[RPBE] cubic potassium cadmium trifluoride: calculated energy band gap = 3.32 eV
[PBE] AlAsIn2P2 (space group Cm): calculated energy band gap = 0.93 eV
[CHGNet 0.3.0 (machine-learned potential)] Co3Fe2Ni2Pt (space group Pmmm), under biaxial strain of -1% in the (001) plane: E_strain = 0.479 meV/atom, avg. in-plane stress (+ = tension) = -0.706 GPa
[SevenNet-0+D3(BJ) (machine-learned potential)] KLaO6Zr2 (space group Amm2): wavenumber of the lowest-lying optical phonon at the Brillouin zone centre (negative if imaginary) = -40.23 1/cm
[PBE] CdHgTe2 (space group P-6m2): average volume per atom = 35.9 Å³/atom
[Tersoff (force field)] GeSi3 (space group P3m1), at 1 GPa: average volume per atom = 20.4 Å³/atom
[PBEsol] MoN2Ti (space group P-6m2): electronic density of states near the Fermi level (within about 0.2 eV) = 0.337 states/eV per atom, mean Fermi speed = 2.043 10⁵ m/s
[r2SCAN+D3(BJ)] diindium trisulfide (space group R-3m): average volume per atom = 22.4 Å³/atom [expt.: In2S3 (R-3c): volume = 21.83 Å³/atom (diffraction)]
[RPBE] HfGe (space group F-43m) (remark: without LO-TO splitting): top zone-centre optical mode = 193 1/cm
[r2SCAN] rubidium tantalate (space group Amm2) (remark: doubtful: the cell is unstable against strain in DFT): Hill-averaged shear modulus GH = 46.38 GPa, aggregate Young's modulus Y (VRH) = 124.7 GPa, νH = 0.344, polycrystalline longitudinal sound velocity = 4.983 km/s, transverse wave speed cT in a polycrystalline solid = 2.428 km/s, θD^el = 343.0 K
[MACE-MPA-0 (machine-learned potential)] Mg2Mn4S5Se (space group P3m1): average volume per atom = 23.5 Å³/atom
[WC] Hg3Sn (space group C2/m), at the lattice parameters of In3Sn (remark: doubtful): total density of states (TDOS) at EF = 0.312 states/eV per atom, mean Fermi speed = 9.862 10⁵ m/s
[PET-OMat-S (machine-learned potential)] AlBi8Ga7 (space group P-4m2): formation energy from the elements = 0.05 eV per atom
[PBE] CdSSeZn (space group Pmm2), under biaxial strain of -3% in the (001) plane: wavenumber of the lowest-lying optical phonon at the Brillouin zone centre (negative if imaginary) = 57.18 1/cm
[PBE] CrFeAlSb (space group P21), -2% uniaxial strain along [001]: highest spin moment of any atom = 2.124 μB, E_strain = 2.946 meV/atom, σ_uniaxial (tensile > 0) = -3.115 GPa
[MACE-MPA-0+D3(BJ) (machine-learned potential)] In3Ga2AlSb6 (space group Cm), -0.75% biaxial strain in the (001) plane: E_strain = 1.118 meV/atom, avg. in-plane stress (+ = tension) = -0.762 GPa
[PBEsol] InAl5N6 (space group Cm), -0.5% uniaxial strain along [100]: a = 16.51 Å, unit-cell parameter b = 3.174 Å, lattice parameter c = 5.124 Å, ρ = 4.128 g/cm^3, mean nearest-neighbour distance = 1.904 Å, shortest N nearest-neighbour distance = 1.842 Å
[vdW-DF] Cd2MgSe3 (space group P2_1): calculated energy band gap = 1.47 eV
[HSE06@PBE] BiCsH6Mg (space group P3m1): calculated min. direct gap = 4.071 eV
[PBE] CdHgSe2 (space group Pmn2_1): Hill-averaged shear modulus GH = 14.05 GPa, aggregate Young's modulus Y (VRH) = 38.10 GPa, νH = 0.356, polycrystalline longitudinal sound velocity = 3.124 km/s, transverse wave speed cT in a polycrystalline solid = 1.478 km/s, θD^el = 158.7 K
[revTPSS] CaO6SrZr2 (space group P4/mmm) (remark: doubtful): harmonic mean of the directional hole effective masses = 1.242 m_0
[PBEsol] B2Co2FeNi (space group Cm), under biaxial strain of +1% in the (010) plane: electronic density of states near the Fermi level (within about 0.2 eV) = 1.092 states/eV per atom, spin polarization around the Fermi energy = -46.58 %, highest spin moment of any atom = 1.928 μB, E_strain = 2.199 meV/atom, avg. in-plane stress (+ = tension) = 3.858 GPa
[LDA] Co2Pd (space group I4/mcm), at the lattice parameters of Co2Cu: electronic density of states near the Fermi level (within about 0.2 eV) = 1.219 states/eV per atom, spin polarization around the Fermi energy = -66.52 %, highest spin moment of any atom = 1.636 μB
[MACE-MPA-0 (machine-learned potential)] PtPdRu2Si4 (space group Pm): average volume per atom = 14.4 Å³/atom
[rev-vdW-DF2] SnCdO2 (space group P4/nmm), on the lattice of SnGeO2 (remark: doubtful): electronic density of states near the Fermi level (within about 0.2 eV) = 0.137 states/eV per atom
[TPSS] magnesium dibromide, nanosheet: ionization potential = 7.38 eV
[LAK] Al3Cu3Pt2 (space group P-6m2): calculated energy band gap = 0.00 eV
[vdW-DF-cx] magnesium germanium nitride (space group R3m), under biaxial strain of +1.5% in the (0001) plane: E_strain = 4.894 meV/atom, avg. in-plane stress (+ = tension) = 4.160 GPa
[r2SCAN] CaO7Sr2Ti2 (space group I4mm), uniaxially strained by +1.5% along [001]: calculated min. direct gap = 2.622 eV
[PBE] BrIK2 (space group P4/mmm): static relative permittivity = 12.2
[PBEsol] fluorite-type nickel disilicide: electronic density of states near the Fermi level (within about 0.2 eV) = 0.297 states/eV per atom, mean Fermi speed = 6.634 10⁵ m/s, Hill-averaged shear modulus GH = 54.58 GPa, aggregate Young's modulus Y (VRH) = 146.7 GPa, elastic constant C11 = 202.1 GPa, elastic constant C12 = 133.8 GPa
[PBE] cubic tungstia: wavenumber of the lowest-lying optical phonon at the Brillouin zone centre (negative if imaginary) = -305.1 1/cm